Computed values

When BiSeBr (bismuth selenobromide) (P21/m, monoclinic) is calculated with rev-vdW-DF2, the volume is 31.9 Å^3/atom.
When AgPdTa (I4mm, tetragonal) is calculated with DFT (r2SCAN) (remark: doubtful: the cell is unstable against strain in DFT), the elastic stiffness constant C11 is 198.7 GPa, the elastic stiffness constant C12 is 228.9 GPa, the elastic stiffness constant C13 is 151.7 GPa, the elastic stiffness constant C33 is 285.5 GPa and the elastic stiffness constant C44 is 80.18 GPa.
We ran modified Tersoff (force field) on BC8 silicon (uniaxial strain ∥ [001]: +1.2%) and found that its volume is 18.1 Å^3/atom. When unstrained Si (Ia-3) is measured, the volume is 18.26 Å³/atom (diffraction).
We ran mBJ on Sc2Pb3O6 (I4/mmm, tetragonal) and found that its effective mass of electrons is 0.50 m0.
When SnInNiPd (P4mm, tetragonal) (in the PdNiInBi lattice) is calculated with DFT (r2SCAN), the mean nearest-neighbour distance is 2.676 Å and the mean bond length between the Sn site and its 6 nearest neighbours is 2.779 Å.
When TiSi2-type Al2Ru (uniaxial strain ∥ [010]: +2.4%) is calculated with DFT (r2SCAN), the E(ε) − E(0) is 7.336 meV per atom and the uniaxial stress (tension positive) is 6.906 GPa.
When CaIrSn2 (Cmcm) (+3% shear strain between [010] and [001]) is calculated with DFT (r2SCAN), the electronic DOS in a window of about ±0.2 eV centered on the Fermi energy is 0.349 states/eV per atom, the E(ε) − E(0) is 2.878 meV per atom and the shear stress component is 1.369 GPa.
We ran MACE-MPA-0 (machine-learned potential) on CuY (Cmcm, orthorhombic) and found that its formation energy is -0.26 eV atom⁻¹. As measured, CuY (Pm-3m) has a formation enthalpy of -39 kJ/mol, or -0.2 eV/atom.
We ran PET-OMat-S+D3(BJ) (machine-learned potential) on B3 beryllium selenide ((111)-plane biaxial strain: -2%) and found that its E(ε) − E(0) is 8.498 meV per atom and its average of the two in-plane principal stresses (tension taken as positive) is -4.226 GPa.
We ran DFT (r2SCAN) on AlPtNiTi (F-43m, cubic) and found that its theoretical E_gap is 0.00 eV.
When GeH3BCl5NSi (P21/m, monoclinic) (pressurized to 2 GPa) is calculated with r²SCAN+D3(BJ), the effective mass of electrons is 2.27 m0.
We ran hybrid DFT (HSE06) on AgLi2AcBi2 (P-3m1) (remark: doubtful: it includes the strain energy of another functional's geometry) and found that its formation energy is -0.71 eV atom⁻¹.
When Nb2Si3C5 (I-4m2, tetragonal) is calculated with MACE-MPA-0 (machine-learned potential) (remark: without LO-TO splitting), the highest optical phonon frequency at Γ is 722 cm-1.
We ran DFT (PBEsol) on MoBaPO6 (P312, trigonal) and found that its net spin moment is 0.11 μ_B/atom.
We ran r²SCAN+D3(BJ) on C3H6S (P21/c) and found that its lowest optical phonon frequency at Γ (imaginary shown as negative) is 46.70 cm-1.
When NiPt2La (P4/mmm, tetragonal) is calculated with DFT (PBEsol), the electronic DOS in a window of about ±0.2 eV centered on the Fermi energy is 0.775 states/eV per atom, the mean Fermi velocity ⟨vF⟩ is 3.335 10⁵ m/s, the GH is 58.18 GPa, the E_Hill is 155.1 GPa, the elastic stiffness constant C11 is 212.4 GPa and the elastic stiffness constant C12 is 120.1 GPa.